Compound, Symmetry, Functional, Compression modulus [GPa], experiment
orthorhombic ZrFePd, Imma, PET-OMat-S (machine-learned potential), 136, -
CoNi2TeO6, R3, MACE-MPA-0 (machine-learned potential), 170, -
tetragonal WSiAs, P4/nmm, PBE, 167, -
cubic MoRu2Al, Fm-3m, r2SCAN+rVV10, 268, -
cubic LaLuAl2O6, Fm-3m, SevenNet-l3i5 (machine-learned potential), 200, -
ScBiTi2O6, R3, PET-OMat-S (machine-learned potential), 151, -
rock-salt indium(III) nitride, -, PBEsol, 178, bulk modulus 170 GPa (rocksalt)
cubic GeSnO3, Pm-3m, vdW-DF-cx, 166, -
trigonal TaSiC2, P3m1, PET-MAD-S 1.6 (machine-learned potential), 209, -
Cs2SeBr6, Fm-3m, PBEsol, 12, -
monoclinic TaWCrAsP2, Cm, MACE-MPA-0 (machine-learned potential), 184, -
trigonal ordered Zr0.5Ti0.5O2, P-3m1, PBE+D3(BJ), 71, "Zr0.5Ti0.5O2 (columbite-type (alpha-PbO2), disordered cations, Pbcn): bulk modulus 144 GPa (ceramic, 300 K, high-pressure x-ray diffraction)"